DFT results

Task: estimate the PBEsol+D3 result for CsCdI2Br (Pmmm) (remark: without LO-TO splitting).
Answer: highest zone-center phonon frequency 166 cm⁻¹

Task: estimate the PBE+U result for spinel zinc cobaltite.
Answer: lattice constant a 8.152 Å
Measurements on it find a = 8.047 Å (spinel).

Q: What does r2SCAN give for Zn$_2$MgTe$_3$ (#25)?
A: The calculated band gap is 1.99 eV.

Task: estimate the rSCAN result for a sheet of WS2 (+4.5% uniaxial strain along a shortest lattice vector, other dimensions held).
Answer: energy relative to the unstrained cell 25.29 meV/atom and uniaxial stress, positive in tension 5.945 N/m

Q: What does PBE+D3 give for a freestanding sheet of Sb$_2$STe$_2$ (biaxial in-plane strain ε = +2.25%) (remark: doubtful: the k-points may have missed a band edge, or a crossing of bands)?
A: The electron affinity is 5.61 eV.

Task: estimate the PBEsol result for LuCo3Ag2 (P6/mmm).
Answer: volume 15.2 Å³ per atom

Q: What does rev-vdW-DF2 give for Al$_3$IrW (#107) (remark: doubtful: it includes the strain energy of another functional's geometry)?
A: The formation energy is -0.30 eV per atom.

Q: What does RPBE give for GaScN$_2$ (#115)?
A: The calculated smallest direct gap is 2.700 eV.

Task: estimate the PBE result for Ga3Al2N2As3 (R3m) (-2.25% uniaxial strain along [0001]).
Answer: volume 18.2 Å³ per atom

Q: What does r2SCAN give for Ge$_3$Si (#187) (-2% uniaxial deformation along [0001])?
A: The volume is 21.7 Å³ per atom.

Task: estimate the LAK result for ZrPb$_2$GeO$_6$ (#107) (Amm2-type order, 100% pairs of dissimilar atoms) (remark: doubtful).
Answer: hole mass (harmonic mean over directions) 0.567 m_e

Task: estimate the PBE+D3(BJ) result for GeSi$_3$O$_8$ (#5).
Answer: calculated smallest direct gap 4.417 eV

Task: estimate the PBE result for Sn$_4$Fe$_7$ (#187).
Answer: density 8.352 g/cm³, mean distance to the nearest neighbour 2.527 Å, lattice constant a 4.370 Å, lattice constant c 10.41 Å and mean distance from the Sn site to its first shell of neighbours 2.736 Å

Task: estimate the LDA result for wurtzite cadmium(II) telluride (#186).
Answer: volume 33.1 Å³ per atom
In experiments on CdTe (F-43m), the volume is 34.01 Å³/atom (diffraction).

Task: estimate the LDA result for lithium indate (LiInO$_2$) (#123).
Answer: density of states within about 0.2 eV of the Fermi level 0.096 states/eV per atom

Q: What does rSCAN give for CaF2-type cobalt disilicide?
A: The density of states within about 0.2 eV of the Fermi level is 0.323 states/eV per atom and the mean Fermi velocity is 7.947 10⁵ m/s.

Task: estimate the r²SCAN+D3(BJ) result for AlB$_3$N$_2$P$_2$ (#156) (biaxially strained by +1.2% in the (0001) plane) (remark: doubtful).
Answer: energy relative to the unstrained cell 5.965 meV/atom

Task: estimate the LDA result for CrBr2 (P-3m1) (at 3 GPa).
Answer: net magnetic moment 1.33 μB per atom

Q: What does r2SCAN give for Li4Br3Cl (Pm-3m)?
A: The volume is 19.4 Å³ per atom.

Task: estimate the r²SCAN+D3(BJ) result for In$_2$TeSe (#160).
Answer: calculated smallest direct gap 0.521 eV

Q: What does r2SCAN give for Au$_3$Ge (#225)?
A: The calculated band gap is 0.00 eV.

Task: estimate the PBE result for MoWN$_2$ (#25) (biaxially strained by +4.5% in the (010) plane).
Answer: longest distance from N to its first shell of neighbours 2.283 Å and strain normal to the (010) plane -2.732 %

Q: What does SevenNet-0+D3(BJ) (machine-learned potential) give for SnSi$_2$O$_6$ (#21)?
A: The volume is 16.3 Å³ per atom.

Task: estimate the PET-OMat-S (machine-learned potential) result for KCsBr$_2$ (#164) (biaxially strained by +1.5% in the (0001) plane, cell otherwise fixed) (remark: without LO-TO splitting).
Answer: highest zone-center phonon frequency 111 cm⁻¹